DFT results

CoNiTe2O2 (P4mm, No. 99), -1.2% equibiaxial strain in (001) by PBEsol -> volume 17 Å³/atom
Ba2IrH5 (I4mm, No. 107) by MACE-MPA-0 (machine-learned potential) -> volume 17 Å³/atom
InMoO4F (C2/m, No. 12), P = 1.5 GPa by PET-OMAD-S (machine-learned potential) -> volume 16 Å³/atom
Ca3Ag2 (Immm, No. 71) by HSE06 -> volume 30 Å³/atom
SrCa4CdS6 (C2/m, No. 12) by r2SCAN -> volume 23 Å³/atom
Mn3Co4Pb (I4/mmm) by r2SCAN -> volume 13 Å³/atom
ordered Sn0.4Ge0.2Si0.4 (R-3m, No. 166) by GFN1-xTB (tight binding) -> volume 26 Å³/atom
TaNbWCu3 (Pm) by r2SCAN -> volume 14 Å³/atom
LiNbO3-type MgTiO3, +1% equibiaxial strain in (10-10) by optPBE-vdW -> volume 11 Å³/atom [lab value: unstrained MgTiO3 (R-3): volume = 10.25 Å³/atom (diffraction)]
Zn7S4Se3 (R3m) by PET-OMat-S (machine-learned potential) -> volume 22 Å³/atom
TiAlC2 (P4/mmm, No. 123) by r2SCAN -> volume 10 Å³/atom
arsenopyrite-type FeAsSe by PBEsol+U -> volume 15 Å³/atom
Pt (Fm-3m), +2% uniaxial strain along [111] by PET-MAD-S 1.6 (machine-learned potential) -> volume 15 Å³/atom [lab value: unstrained Pt (Fm-3m): volume = 15.09 Å³/atom (diffraction)]
Hf3Se4Te2 (P3m1, No. 156) by optPBE-vdW -> volume 28 Å³/atom
CsRb2KS2 (P-4m2, No. 115), +1.2% uniaxial deformation along [100] by PET-OMat-S+D3(BJ) (machine-learned potential) -> volume 39 Å³/atom
Rb2LiBi (Cmcm, No. 63), +2% equibiaxial strain in (001) by r²SCAN+SOC -> volume 43 Å³/atom